Computed values

* SbTeI (C2/m): r2SCAN0 E_form -0.27 eV per atom [measured: formation enthalpy -55.9 kJ/mol, or -0.193 eV per atom (at 298 K, by electromotive force measurements)]
* Ba2O8V2Zn (P2_1/c): revPBE+D3 E_form -2.52 eV per atom
* CuSCN (Pbca): PBE+D3 E_form 0.21 eV per atom
* double perovskite barium zinc tungstate: PBE+U E_form -2.61 eV per atom
* Rb2ZrF6 (rubidium hexafluorozirconate) (P-3m1): PBE0 E_form -3.56 eV per atom
* D022 tantalum trialuminide: HSE06 E_form -0.40 eV per atom [measured: formation enthalpy -26.1 kcal/mol, or -0.283 eV/atom (298 K)]
* B2 HoRh: PBE E_form -0.88 eV per atom [measured: formation enthalpy -174 kJ/mol, or -0.904 eV/atom (298 K, high temperature calorimetry)]
* CsS2Sb (P2_1/c): revPBE+D3 E_form -0.77 eV per atom